{"formula": "TiMo2TaS8", "sg": "P-6m2", "case": "+0.8% uniaxial strain along [1-100]", "xc": "TASK", "N(E) within ~0.4 eV of EF [states/eV per atom]": 0.279}
{"formula": "InAl₂P₂Bi", "sg": "Imm2", "xc": "PBEsol", "N(E) within ~0.2 eV of EF [states/eV per atom]": 0.044}
{"formula": "ZrCu2Pb", "sg": "P63/mmc", "xc": "r2SCAN", "atomic volume [A^3/atom]": 17.7}
{"formula": "In₂Al₂NAs₃", "sg": "Pmm2", "xc": "mBEEF", "N(E) within ~0.2 eV of EF [states/eV per atom]": 0.021}
{"formula": "TiSiC₂", "sg": "P4̄m2", "xc": "PET-MAD-S 1.6 (machine-learned potential)", "B0 [GPa]": 189}
{"formula": "TaNb₃Co₂Si₄", "sg": "Cm", "xc": "PET-OMat-S (machine-learned potential)", "atomic volume [A^3/atom]": 14.3}
{"formula": "CoPt₂Cu₃", "sg": "Pmmm", "xc": "PBEsol", "length of lattice vector a [Å]": 2.677, "cell length b [Å]": 3.561, "cell length c [Å]": 7.908, "volumetric mass density [g cm⁻³]": 14.09, "mean nearest-neighbour (NN) spacing [Å]": 2.552}
{"formula": "PbCd₄S₃Se₂", "sg": "Imm2", "xc": "PBEsol", "atomic volume [A^3/atom]": 27.8}
{"formula": "KRb2Pb2Cl8", "sg": "P-1", "xc": "PBEsol", "atomic volume [A^3/atom]": 40.8}
{"formula": "NiRu7", "sg": "Fm-3m", "xc": "PBEsol+DMFT", "long-time d-shell moment in the paramagnet (maximum over sites) [μB]": 0.170, "largest instantaneous d-shell moment m_inst [μB]": 1.597, "quasiparticle mass enhancement factor m*/mb": 1.255}
{"formula": "Mg₃HfAu₄", "sg": "P4/mmm", "xc": "OFR2", "ΔHf [eV per atom]": -0.55}
{"formula": "Pd₂Al", "sg": "P6₃/mmc", "xc": "PBEsol+SOC", "N(E) within ~0.2 eV of EF [states/eV per atom]": 0.285}
{"formula": "Hf₂CAs", "sg": "P6₃/mmc", "case": "biaxially strained by -2% in the (0001) plane", "xc": "SCAN", "N(E) within ~0.2 eV of EF [states/eV per atom]": 0.518}
{"formula": "Ba₂Sr₂PbGeS₈", "sg": "Pm", "xc": "r2SCAN", "atomic volume [A^3/atom]": 28.2}
{"formula": "Mg₂Mo₃O₈", "sg": "C2/m", "xc": "PBEsol+DMFT", "calculated E_gap [eV]": 0.00}
{"formula": "NiAl5", "sg": "P-3m1", "xc": "r2SCAN", "atomic volume [A^3/atom]": 14.7}
{"formula": "CuNiAl₁₂", "sg": "R3̄", "case": "ε_[112̄0] = -1%, uniaxial", "xc": "EAM (force field)", "atomic volume [A^3/atom]": 15.9}
{"formula": "WCo7", "sg": "Fm-3m", "case": "+2% biaxial strain in the (001) plane, other dimensions held", "xc": "HSE06", "calculated E_gap [eV]": 0.00}
{"formula": "CaAgTeF", "sg": "P4/nmm", "case": "ε_[001] = +0.5%, uniaxial", "xc": "r2SCAN", "calculated minimum direct band gap [eV]": 1.815}
{"formula": "GaAlP2", "sg": "P3m1", "case": "+2% biaxial strain in the (0001) plane, other dimensions held", "xc": "GFN1-xTB (tight binding)", "elastic strain energy [meV per atom]": 8.976, "⟨σ∥⟩ (tension positive) [GPa]": 3.116}
{"formula": "K₂Ge₂H₄ICl", "sg": "Pm", "xc": "PBEsol", "atomic volume [A^3/atom]": 22.6}
{"formula": "Ba₂PtNiO₆", "sg": "Fm3̄m", "xc": "MACE-MPA-0 (machine-learned potential)", "atomic volume [A^3/atom]": 13.7}
{"formula": "TiNbMoCu", "sg": "Pmmm", "case": "+1.5% biaxial strain in the (001) plane, other dimensions held", "xc": "vdW-DF2", "calculated E_gap [eV]": 0.00}
{"formula": "C₅H₄N₂O₃S₂", "sg": "P1̄", "observed": "a = 5.833, b = 7.459, c = 9.197 Å (293 K, X-ray diffraction, on the paper's own axes)", "xc": "HSE06+D3", "length of lattice vector a [Å]": 5.801, "cell length b [Å]": 7.391, "cell length c [Å]": 9.149, "volumetric mass density [g cm⁻³]": 1.901, "mean nearest-neighbour (NN) spacing [Å]": 1.230, "shortest center-to-vertex distance in the N coordination polyhedron [Å]": 1.011}
{"formula": "Ti₃SSe₂Te₃", "sg": "P3m1", "case": "in the unit cell of Hf₃SSe₂Te₃", "xc": "rMS-RPBEl", "N(E) within ~0.2 eV of EF [states/eV per atom]": 0.349}
{"formula": "Rh₃Cu₂", "sg": "R3̄m", "xc": "r2SCAN", "B0 [GPa]": 225}
{"formula": "BaBi₂Ga₂O₇", "sg": "R32", "xc": "optB88-vdW", "remark": "doubtful: it includes the strain energy of another functional's geometry", "ΔHf [eV per atom]": -1.83}
{"formula": "Ba₂MnSe₄", "sg": "Fmmm", "case": "ε_[100] = -2%, uniaxial", "xc": "PBEsol", "remark": "not the ground state", "calculated E_gap [eV]": 0.00}
{"formula": "C₁₆H₈Br₂N₂O₂", "sg": "P2₁/c", "observed": "volume = 11.51 Å³/atom (298 K, diffraction)", "xc": "r²SCAN+rVV10", "atomic volume [A^3/atom]": 10.9}
{"formula": "PoBiBr", "sg": "P3m1", "case": "ε_[112̄0] = +2%, uniaxial", "xc": "HSE06+D3", "length of lattice vector a [Å]": 4.352, "cell length c [Å]": 6.540, "volumetric mass density [g cm⁻³]": 7.616, "mean nearest-neighbour (NN) spacing [Å]": 3.097, "shortest center-to-vertex distance in the Bi coordination polyhedron [Å]": 3.079, "maximum first-shell Bi–neighbour separation r_max [Å]": 3.136}
{"formula": "C₂₀F₁₄N₄", "sg": "P1̄", "case": "P = 3 GPa", "xc": "HSE06+D3", "calculated E_gap [eV]": 2.46}
{"formula": "C18H12ClN3O3", "sg": "P-1", "case": "at 8 GPa", "observed": "C18H12ClN3O3 (P-1) at ambient pressure: volume = 10.51 Å³/atom (293 K, diffraction)", "xc": "rVV10", "atomic volume [A^3/atom]": 7.8}